Crystal  Space group  Case  Method  Remark  Result  experiment
Bi<sub>2</sub>FeAlO<sub>6</sub>  R3  (0001) biaxial strain, ε = +1%  PBE+U  not the ground state  largest atomic spin magnetic moment 4.123 Bohr magnetons  -
RbKHg<sub>2</sub>F<sub>6</sub>  P4/mmm  -  SevenNet-l3i5 (machine-learned potential)  -  atomic volume 20 A^3/atom  -
Cs<sub>6</sub>AuCuO<sub>2</sub>  P-6m2  (0001) biaxial strain, ε = -1%  PBEsol  -  ΔE vs. the undeformed cell 0.797 meV per atom  -
GeSiO4  C2  -0.75% biaxial strain in the (001) plane  PBE  -  atomic volume 16 A^3/atom  -
ordered WS<sub>1.5</sub>Se<sub>0.5</sub>  -  sheet, biaxially strained in plane by +1.5%  PBE  doubtful  CBM depth below vacuum 3.8 eV  -
ordered Hf<sub>0.4</sub>Ti<sub>0.6</sub>N  R-3m  -  PW91  doubtful: it includes the strain energy of another functional's geometry  formation enthalpy -1.9 eV/atom  -
Mo<sub>3</sub>VS<sub>4</sub>Se<sub>4</sub>  P3m1  -  PBE  -  calculated E<sub>g</sub> 0.0 eV  -
Co6Ge2Si  P-6  -  PET-OMat-S (machine-learned potential)  -  formation enthalpy -0.2 eV/atom  -
Mn<sub>2</sub>Ni<sub>4</sub>InGa  R-3m  -  r2SCAN  doubtful: it includes the strain energy of another functional's geometry  formation enthalpy -0.3 eV/atom  -
TiNbCN  R3m  -  SevenNet-0 (machine-learned potential)  -  formation enthalpy -1.1 eV/atom  -
TiNb<sub>2</sub>TaC<sub>4</sub>  P2/m  -  PET-OMat-S (machine-learned potential)  without LO-TO splitting  top zone-centre optical mode 691 cm^-1  -
GaAlPAs  Pmm2  -2.4% uniaxial strain along [010], other dimensions held  PBE0@PBE  -  calculated E<sub>g</sub> 2.3 eV  -
ordered Mg<sub>0.5</sub>Zn<sub>0.5</sub>O  P3m1  -1.5% [11-20] uniaxial strain  PET-OMAD-S (machine-learned potential)  -  atomic volume 12 A^3/atom  -
Fe5Ge2Si  Pbam  -  PBE  -  largest atomic spin magnetic moment 1.910 Bohr magnetons  -
Ge<sub>6</sub>S<sub>3</sub>SeTe<sub>2</sub>  C2/m  -  rev-vdW-DF2  -  atomic volume 23 A^3/atom  -
Mg<sub>3</sub>Y<sub>2</sub>As<sub>4</sub>  P-43m  (001) biaxial strain, ε = +1.5%  LDA  -  directional harmonic mean hole mass ⟨1/m<sub>h</sub>*⟩⁻¹ 0.440 m_0; ΔE vs. the undeformed cell 3.436 meV per atom; mean biaxial stress (tension positive) 1.299 GPa  -
Nb<sub>3</sub>VC<sub>2</sub>N<sub>2</sub>  Cm  +2% strain along [001], no Poisson relaxation  r2SCAN  -  density of states within about 0.2 eV of the Fermi energy 0.541 states/eV per atom  -
Sr<sub>2</sub>TiSnO<sub>6</sub>  P4/mmm  -  WC  -  calculated E<sub>g</sub> 2.9 eV  -
CP<sub>2</sub>  Pa-3  -  PBE+D3(BJ)  -  density of states within about 0.4 eV of the Fermi energy 0.403 states/eV per atom  -
TaW<sub>6</sub>  I4/mmm  (001) biaxial strain, ε = -0.75%  EAM (force field)  -  atomic volume 16 A^3/atom  -
CsKAgInCl<sub>6</sub>  P4/nmm  -  MS2  doubtful: it includes the strain energy of another functional's geometry  energy per atom referenced to the F-43m atomic arrangement -2.238 meV per atom  -
zinc-blende CdTe  F-43m  -1.5% biaxial strain in the (001) plane  Stillinger-Weber (force field)  without LO-TO splitting  top zone-centre optical mode 173 cm^-1  unstrained CdTe (F-43m): highest zone-centre phonon 141 cm⁻¹ (Raman scattering)
ordered AlP<sub>0.5</sub>As<sub>0.5</sub>  P3m1  -  PBE  -  calculated min. direct gap 1.765 eV  -
W<sub>5</sub>Mo<sub>2</sub>  Fmmm  (001) biaxial strain, ε = +3%  PBE  -  density of states within about 0.2 eV of the Fermi energy 0.512 states/eV per atom; ΔE vs. the undeformed cell 42.28 meV per atom; mean biaxial stress (tension positive) 13.20 GPa  -